According to PET-OMAD-S (machine-learned potential), orthorhombic Cd3PSb [Cmme] has a volume per atom of 26 A^3/atom.

At the optB88-vdW level, hexagonal WPtS4 [P-6m2] (at 1.5 GPa) shows a volume per atom of 19 A^3/atom.

At the DFT (PBEsol) level, orthorhombic PbTiO2S [Pmm2] (at 9 GPa) shows a volume per atom of 14 A^3/atom.

At the SevenNet-0 (machine-learned potential) level, monoclinic Na2H3CO4F [P21/m] (-2% biaxial strain in the (010) plane) shows a volume per atom of 10 A^3/atom.

According to PET-OMAD-S (machine-learned potential), A15 Mo3Ga [Pm-3n] has a volume per atom of 15 A^3/atom. In the lab, it shows a volume of 15.11 Å³/atom (300 K, diffraction).

According to PBE+D3, rhombohedral LiHN2O6 [R32] has a volume per atom of 9 A^3/atom.

According to DFT (PBEsol), monoclinic Sc5YN6 [C2/m] has a volume per atom of 12 A^3/atom.

At the MACE-MPA-0 (machine-learned potential) level, tetragonal CrN [I4/mmm] (+1.2% biaxial strain in the (100) plane) shows a volume per atom of 9 A^3/atom. Experimentally, unstrained CrN (Fm-3m) has a volume of 8.92 Å³/atom (diffraction).

According to DFT (PBEsol), tetragonal BaPd2CTe [P4mm] (-2% biaxial strain in the (001) plane) has a volume per atom of 20 A^3/atom.

At the DFT (PBE) level, rhombohedral Na2Pb6BiSbO12 [R-3] shows a volume per atom of 16 A^3/atom.

At the PET-OMAD-S+D3(BJ) (machine-learned potential) level, wurtzite AlAs shows a volume per atom of 22 A^3/atom. When AlAs (F-43m) is measured, the volume is 22.67 Å³/atom (diffraction).

According to DFT (PBEsol), monoclinic ScIn3N4 [Cm] (+1.6% biaxial strain in the (001) plane) has a volume per atom of 15 A^3/atom.